Computed values

LiSbO3 (lithium antimonate) (No. 148) by HSE06@PBE → theoretical smallest direct gap 4.680 eV
alpha-gallium(III) oxide (No. 167) by HSE03 → theoretical smallest direct gap 4.921 eV; vs lab value: smallest direct gap 5.32 eV (corundum)
AsPRu (No. 31), -2.25% axial strain along [001] at fixed cross-section by PBEsol → theoretical smallest direct gap 0.870 eV
AsO6PbSb (No. 149), biaxially strained by +1.2% in the (0001) plane by LDA → theoretical smallest direct gap 2.122 eV
V2O5 (vanadium(V) oxide) (No. 55) by PBE0 → theoretical smallest direct gap 3.184 eV; vs lab value: V2O5 (Pmmn): smallest direct gap 2.3 eV (powder, diffuse reflectance)
In2GaAs3 (Imm2), +6.75% shear strain between [001] and [100] by HSEsol (remark: doubtful: the gap is so narrow that the bands may be crossed or inverted) → theoretical smallest direct gap 0.068 eV
CsLuO8S2 (No. 12), biaxially strained by +0.5% in the (100) plane by PBE → theoretical smallest direct gap 5.596 eV
GeSn5N8 (F-43m) by HSE06@PBE → theoretical smallest direct gap 1.457 eV
ordered Ba1.5Sr0.5TiO4 (No. 38), same cell size and shape as Ba3SrZr2O8 by PBEsol → theoretical smallest direct gap 1.763 eV
rhombohedral LAO (No. 167) by GW (G₀W₀@PBE) → theoretical smallest direct gap 5.893 eV; vs lab value: band gap 5.6 eV (single crystal, optical measurement)
Al2LaO6Yb (No. 164) by HSE06 (remark: 4f levels left out) → theoretical smallest direct gap 5.481 eV
AlInO3 (No. 9), uniaxially strained by +1.5% along [010] by HSE06@PBE → theoretical smallest direct gap 3.903 eV
ordered In0.5Ga0.25Al0.25P (No. 160) by LDA → theoretical smallest direct gap 0.853 eV
SrPbTi2O6 (P4/mmm), -3% biaxial strain in the (001) plane, other dimensions held by r²SCAN → theoretical smallest direct gap 2.388 eV
ordered Sn0.25Ge0.75S (No. 8) by BLYP (remark: doubtful: the gap is so narrow that the bands may be crossed or inverted) → theoretical smallest direct gap 0.214 eV; vs lab value: Sn0.25Ge0.75S (Pnma): smallest direct gap 1.43 eV (nanostructure, diffuse reflectance)
GaAlB2N4 (P3m1), +0.75% biaxial strain in the (0001) plane by PBEsol → theoretical smallest direct gap 3.007 eV